TaPt2Pd (Pmmn)
functional: HSE
calculated band gap: 0.00 eV

WO<sub>2</sub>Cl<sub>2</sub> (tungsten dioxydichloride) (#9)
functional: rVV10
calculated band gap: 1.96 eV
lab value: band gap = 2.8 eV (UV-vis diffuse reflectance)

RbPdF6, (11-20) film, about 8 Å thick (on the ordered crystal's own axes)
functional: HSE
calculated band gap: 0.00 eV

MnPdNiGa(100) slab (#119), thickness t = 9.5 Å
functional: HISS
calculated band gap: 0.00 eV

ZrTa3Al2C2 (P3m1), (11-20) surface, 6.2 Å film
functional: HISS
calculated band gap: 0.00 eV

Sc<sub>2</sub>Ge(101) slab (#129), thickness t = 10.6 Å
functional: HSE
calculated band gap: 0.00 eV

W3MoC4 (Imm2), (100) surface, 4.3 Å film
functional: WC
calculated band gap: 0.00 eV

L12 Ni<sub>3</sub>Ge(311) slab, thickness t = 5.3 Å
functional: HSE
calculated band gap: 0.00 eV

B-type yttrium(III) oxide(001) slab, thickness t = 14.0 Å
functional: r²SCAN
calculated band gap: 1.29 eV
lab value: bulk Y2O3 (cubic, Ia-3): band gap = 5.6 eV

perovskite CaCrO<sub>3</sub>(001) slab, thickness t = 10.5 Å
functional: r²SCAN
remark: not the ground state
calculated band gap: 0.00 eV

Sr<sub>2</sub>BiSbO<sub>4</sub>BrCl (#6)
functional: HLE17
calculated band gap: 4.24 eV

KRh2P2 (I4/mmm)
functional: WC
calculated band gap: 0.00 eV

Mg<sub>3</sub>HfTi<sub>2</sub>N<sub>6</sub> (#12)
functional: HSE12
calculated band gap: 1.84 eV

Ru<sub>5</sub>Ni<sub>2</sub>(11-20) slab (#166), thickness t = 5.3 Å
functional: r²SCAN
calculated band gap: 0.00 eV

Ba<sub>2</sub>RuO<sub>2</sub>Se<sub>2</sub>(010) slab (#12), thickness t = 10.0 Å
functional: HSE
calculated band gap: 0.71 eV

Ga<sub>3</sub>AlP<sub>2</sub>Sb<sub>2</sub> (#156)
functional: HSE
calculated band gap: 0.00 eV

Ta<sub>5</sub>Cu(110) slab (#12), thickness t = 9.6 Å
functional: HSE
calculated band gap: 0.00 eV

B<sub>7</sub>N<sub>4</sub>P<sub>3</sub> (#8), 2D sheet, 1 layer thick
functional: HISS
calculated band gap: 2.59 eV

SrCu<sub>3</sub>Ge<sub>2</sub>(110) slab (#12), thickness t = 3.9 Å
functional: r2SCAN+D3(BJ)-ATM
calculated band gap: 0.00 eV

Pd<sub>8</sub>Sn(110) slab (#139), thickness t = 11.7 Å
functional: HSE
calculated band gap: 0.00 eV

Ca<sub>2</sub>Bi<sub>2</sub>O<sub>4</sub>IBr (#6)
functional: r²SCAN
calculated band gap: 3.50 eV

BaSrW<sub>2</sub>O<sub>8</sub>(100) slab (#119), thickness t = 3.9 Å
functional: r2SCAN+rVV10
calculated band gap: 5.28 eV

Rb<sub>2</sub>HOCl (#11)
functional: HSE
calculated band gap: 5.13 eV

Ir<sub>5</sub>Rh (#38)
functional: HSE
calculated band gap: 0.00 eV

Ti<sub>3</sub>ZnAl(001) slab (#63), thickness t = 7.8 Å
functional: HSE
calculated band gap: 0.00 eV

ordered InP<sub>0.2</sub>As<sub>0.8</sub>(010) slab (#44), thickness t = 10.7 Å
functional: HSE
calculated band gap: 1.43 eV

Ge<sub>3</sub>Sn<sub>2</sub>Pb<sub>3</sub> (#42)
functional: AM05
calculated band gap: 0.00 eV

Ti<sub>2</sub>Au<sub>3</sub>(100) slab (#129), thickness t = 11.8 Å
functional: GGA-PBEsol
calculated band gap: 0.00 eV

HfTiMnRh (#99)
functional: HISS
calculated band gap: 0.00 eV

CaHSBr(11-20) slab (#186), thickness t = 10.8 Å
functional: HSE
calculated band gap: 5.08 eV

FeF<sub>2</sub> (ferrous fluoride) (#60), (010) surface, thickness t = 11.5 Å
functional: HSE
remark: not the ground state; doubtful
calculated band gap: 3.23 eV

ZnAlGaSiAs4 (I-4)
functional: HSE
calculated band gap: 1.93 eV